[vdW-DF-cx] SPF₃ (space group Pnma, #62): directionally averaged hole effective mass (harmonic mean) = 1.711 m₀
[GLLB-SC] ZrAg₃KSe₂S₂ (space group Cmm2, #35), +2% biaxial strain in the (001) plane: directionally averaged hole effective mass (harmonic mean) = 0.928 m₀
[PBEsol] AuAg₂K₃As₂ (space group P2₁/m, #11): directionally averaged hole effective mass (harmonic mean) = 0.408 m₀, E − E(C2/m ordering) = 3.768 meV per atom
[r2SCAN] Ba2MnS3 (space group Pnma) (remark: not the ground state): directionally averaged hole effective mass (harmonic mean) = 0.786 m₀, maximum spin magnetic moment on a single atom = 4.096 μB [observed: ordered moment 3.38 μB (orthorhombic Pnma, single crystal, for Mn, 4 K, single-crystal neutron diffraction)]
[AK13] Ga₅In₂P₅Sb₂ (space group R3m, #160): directionally averaged hole effective mass (harmonic mean) = 0.216 m₀
[r2SCAN+rVV10] Fe2Te3O12 (space group P21/c) (remark: not the ground state; doubtful): directionally averaged hole effective mass (harmonic mean) = 2.783 m₀
[PBEsol] CdNaI₃ (space group R3̄, #148), -1% biaxial strain in the (0001) plane: directionally averaged hole effective mass (harmonic mean) = 0.902 m₀, strain energy per atom = 0.767 meV per atom, mean in-plane stress (negative in compression) = -0.289 GPa
[r2SCAN] CaTlInPbBr6 (space group R3): directionally averaged hole effective mass (harmonic mean) = 4.301 m₀
[r2SCAN] Na₂CaSe₂ (space group P3̄m1, #164): directionally averaged hole effective mass (harmonic mean) = 1.195 m₀
[r2SCAN+rVV10] AlGa₄AsN₆ (space group R3, #146): directionally averaged hole effective mass (harmonic mean) = 1.413 m₀
[r2SCAN+rVV10] alpha-nickel molybdate (space group C2/m, #12), +2.4% biaxial strain in the (001) plane: directionally averaged hole effective mass (harmonic mean) = 1.363 m₀, maximum spin magnetic moment on a single atom = 1.668 μB, strain energy per atom = 8.838 meV per atom, mean in-plane stress (negative in compression) = 4.675 GPa [observed: unstrained NiMoO4 (C2/m): ordered moment 1.45 μB (for Ni, 1.5 K, neutron powder diffraction)]
[PBEsol] Cd₆MgTe₇ (space group R3m, #160): directionally averaged hole effective mass (harmonic mean) = 0.186 m₀